Calculated properties

- CsYZnTe3 (Cmcm): DFT-r2SCAN theoretical largest energy gap near the Fermi level 1.809 eV, theoretical ε(lowest unoccupied) − ε(highest occupied) 1.809 eV
- PtS4F (P-1), substitutional O impurity at the F site, 1-in-4 replacement: HSE06+D3(BJ) (remark: doubtful: a missing or small moment may come from starting with too little spin, or none) theoretical largest energy gap near the Fermi level 0.719 eV, theoretical ε(lowest unoccupied) − ε(highest occupied) 0.000 eV, total spin moment ms of the cell 0.000 μ_B, max. atomic spin moment ms 0.000 μ_B
- Ba4SSe3 (R-3m), neutral vacancy on the Ba sublattice (next to 3 S and 3 Se), 32-site supercell: DFT-PBEsol (remark: doubtful: the moment doesn't fit the electron count, so bands are partly filled on this k-mesh) theoretical largest energy gap near the Fermi level 2.002 eV, theoretical ε(lowest unoccupied) − ε(highest occupied) 0.000 eV
- Na5CuO2Te (P4/mmm), As substituting for Te, 1 in 4: N12 theoretical largest energy gap near the Fermi level 1.020 eV, theoretical ε(lowest unoccupied) − ε(highest occupied) 0.000 eV
- In6P3AsSb2 (Pm): DFT-HSE06 theoretical largest energy gap near the Fermi level 0.342 eV, theoretical ε(lowest unoccupied) − ε(highest occupied) 0.342 eV
- Tl6SBr4 (P4/mnc), neutral Br vacancy, 44-atom cell: vdW-DF3-opt2 theoretical largest energy gap near the Fermi level 1.327 eV, theoretical ε(lowest unoccupied) − ε(highest occupied) 0.000 eV
- Rb2ZnTe2 (Ibam), substitutional As impurity at the Te site, 1-in-12 replacement: DFT-HSE06 theoretical largest energy gap near the Fermi level 1.335 eV, theoretical ε(lowest unoccupied) − ε(highest occupied) 1.261 eV, total spin moment ms of the cell 1 μ_B, max. atomic spin moment ms 0.436 μ_B
- Ruddlesden-Popper K3Ni2F7, neutral vacancy on the F sublattice (site 2 of 3), 24-site supercell: DD-r2SCANH (remark: not the ground state; doubtful) theoretical largest energy gap near the Fermi level 3.759 eV
- KAg2VO4 (I-42m): DFT-PBEsol theoretical largest energy gap near the Fermi level 1.077 eV, theoretical ε(lowest unoccupied) − ε(highest occupied) 1.077 eV
- LiLuPdGe (F-43m): DFT-PBEsol theoretical largest energy gap near the Fermi level 0.467 eV, theoretical ε(lowest unoccupied) − ε(highest occupied) 0.467 eV
- GaTaO4 (Pnc2), neutral O interstitial, 24-site supercell: DFT-HSE06 theoretical largest energy gap near the Fermi level 5.235 eV, theoretical ε(lowest unoccupied) − ε(highest occupied) 5.235 eV [expt.: undoped GaTaO4 (P2/c): band gap 4.61 eV (powder, diffuse reflectance)]
- ilmenite NiTiO3 (R-3): DFT-HSE06 theoretical largest energy gap near the Fermi level 3.914 eV, theoretical ε(lowest unoccupied) − ε(highest occupied) 3.914 eV, max. atomic spin moment ms 1.713 μ_B [expt.: ordered moment 2.2 μB (trigonal, for Ni, 4.2 K)]
- hexagonal Gd2O3 (P-3m1): B3LYP theoretical largest energy gap near the Fermi level 5.705 eV, theoretical ε(lowest unoccupied) − ε(highest occupied) 5.705 eV, max. atomic spin moment ms 6.838 μ_B [expt.: Gd2O3 (Ia-3): band gap 5.3 eV (approximate)]
- Sn3ZnO4 (Amm2), substitutional Ga impurity at the Zn site (site 1 of 2), 1-in-4 replacement: HSE06+D3(BJ) theoretical largest energy gap near the Fermi level 0.844 eV, theoretical ε(lowest unoccupied) − ε(highest occupied) 0.844 eV, total spin moment ms of the cell 1 μ_B, max. atomic spin moment ms 0.303 μ_B
- CaWO4 (I41/a): DFT-HSE06 theoretical largest energy gap near the Fermi level 5.830 eV, theoretical ε(lowest unoccupied) − ε(highest occupied) 5.830 eV
- Ti3SiO8 (P2/m): DFT-PBEsol theoretical largest energy gap near the Fermi level 1.507 eV, theoretical ε(lowest unoccupied) − ε(highest occupied) 1.507 eV